With r2SCAN+rVV10, we obtain for Pu(IO3)4 (space group P42/n) a cell volume per atom of 14.8 Å3/atom. When Pu(IO3)4 (P42/n) is measured, the volume is 15.14 Å³/atom (193 K, diffraction).
With r2SCAN meta-GGA, we obtain for IrZr₄ (space group I4/m) a L* value of 81, a CIELAB a* of 0.00, a CIELAB b* (+ yellow, − blue) of 3 and a C*ab of 3.
With r2SCAN meta-GGA, we obtain for NiMn₃ (space group Fm3̄m) a partial DOS of Mn 3d states at EF per eV and Mn atom of 0.48 and a partial DOS of Ni 3d states at EF per eV and Ni atom of 0.54.
With r2SCAN+U shifted to the HSE06 gap, we obtain for Mn₂O₅P (space group Pnnm) a n (E ∥ a, λ = 589 nm) of 2.26, an index of refraction for b-polarized light (589 nm) of 1.82 and a c-axis refractive index at 589 nm of 2.34.
Calculations on Ca4HfNb3N8 (space group R-3m) with r2SCAN meta-GGA yield a D(EF) of 0.30 per eV per atom.
With r2SCAN+rVV10, we obtain for MnSr₂SbSe₅ (space group Cmc2₁) an EF-referenced center of mass of the occupied Se 4p partial DOS of -2.31 eV.
With r2SCAN meta-GGA, we obtain for TlRb₂AsF₆ (space group R3) a formation energy of -2.47 eV/atom.
With r2SCAN+U, we obtain for MoVCaO₆ (space group Cc) a C11 of 218 GPa, a C12 of 94.5 GPa, a C13 of 63.9 GPa, a C22 of 234 GPa, a C23 of 61.4 GPa and a C33 of 116 GPa.